## Ba3GeSn2O9 (space group P-3m1)
DFT (PBEsol) results
formation energy: -2.28 eV per atom

## LiO (space group P42/mnm), -1% biaxial strain in the (001) plane
DFT (LDA) results
volume: 9.3 Å³ per atom
experiment: unstrained LiO (P63/mmc): volume = 8.47 Å³/atom (diffraction)

## Al4N3P (space group P3m1)
DFT (PBEsol) results
elastic constant C33: 278.6 GPa
elastic constant C44: 63.33 GPa
Poisson's ratio (Hill average): 0.288
Vickers hardness (empirical estimate): 11.22 GPa
longitudinal speed of sound in a polycrystal: 9.114 km/s
transverse speed of sound in a polycrystal: 4.969 km/s

## Ba$_{2}$CN$_{2}$Cl$_{2}$ (space group C2/m, no. 12)
DFT (r2SCAN) results
mean electronic relative permittivity: 2.989
long-wavelength refractive index (mean over directions): 1.729

## Pb$_{4}$SSe$_{2}$Te (space group R3m, no. 160)
r²SCANh results
computed smallest direct gap: 1.126 eV

## copper(II) oxide (space group P4$_{2}$/mmc, no. 131)
hybrid DFT (HSE06) results
volume: 10.9 Å³ per atom
experiment: CuO (C2/c): volume = 10.11 Å³/atom (diffraction)

## CuAgZnSiSe$_{4}$ (space group I$\bar{4}$, no. 82)
DFT (r2SCAN) results
lowest optical phonon at the zone centre (negative if imaginary): 47.25 cm⁻¹

## RuSn2 (space group I4/mcm), +0.8% biaxial strain in the (100) plane
DFT (r2SCAN) results
volume: 19.8 Å³ per atom
experiment: unstrained RuSn2 (I4/mcm): volume = 19.37 Å³/atom (diffraction)

## Ba$_{2}$SrCu$_{6}$Al$_{3}$ (space group C2/m, no. 12)
DFT (r2SCAN) results
remark: doubtful: the k-mesh, or the interpolation on it, may be too coarse
density of states within about 0.4 eV of the Fermi level: 0.546 states/eV per atom

## VHfTaC3 (space group Imm2)
hybrid DFT (HSE06) results
volume: 10.8 Å³ per atom

## WHfTiO$_{6}$ (space group P1, no. 1)
BLYP results
remark: doubtful: it includes the strain energy of another functional's geometry
energy of mixing from WTi2O6 and WHf2O6 in the C2 structure: 12.73 meV/atom

## RbBa$_{2}$TaO$_{5}$ (space group Immm, no. 71), (010)-plane biaxial strain: +1.6%, cell clamped out of plane
r²SCANh results
computed smallest direct gap: 4.439 eV

## Hf3ZrV4Ge4 (space group I4mm)
DFT (PBEsol) results
formation energy: -0.70 eV per atom

## MgPb$_{3}$Sn$_{2}$Se$_{6}$ (space group P3m1, no. 156)
PET-OMAD-S (machine-learned potential) results
shear modulus (Hill average): 24.62 GPa
Young's modulus (Hill average): 63.71 GPa
elastic constant C11: 80.03 GPa
elastic constant C12: 31.43 GPa
elastic constant C13: 41.65 GPa
elastic constant C33: 73.96 GPa

## Nb$_{3}$SeTe$_{8}$ (space group C2/m, no. 12), +2.25% [100]/[010] shear strain
rVV10 results
density of states within about 0.4 eV of the Fermi level: 0.725 states/eV per atom
energy relative to the unstrained cell: 0.448 meV/atom
shear stress: 0.224 GPa

## tungstic oxide (space group P$\bar{4}$2$_{1}$m, no. 113), ε$_{biax}$ = +1.5% in the (001) plane
WC results
volume: 14.1 Å³ per atom
experiment: unstrained WO3 (P21/c): volume = 13.22 Å³/atom (diffraction)